DFT results

GGA-PBE run on iron palladium (Pm-3m, no. 221) (remark: not the ground state) finished: magnetic moment = 1.7 μB/atom [experiment: Fe0.5Pd0.5 (alloy, Fm-3m): saturation moment per atom = 1.604 μB]
TPSS run on cubic perovskite barium titanate, -3.6% [110] uniaxial strain, lateral dimensions fixed finished: electron effective mass = 0.57 m_e [experiment: unstrained BaTiO3 (P4mm): electron mass = 6.5 m_e]
GFN1-xTB (tight binding) run on HfSi₄C₅ (P3m1, no. 156) finished: bulk modulus = 171 GPa
GGA-PBEsol run on Fe₃Co₅ (Amm2, no. 38) finished: density of states within about 0.2 eV of the Fermi level = 1.163 states/eV per atom, largest spin moment on one atom = 2.469 μB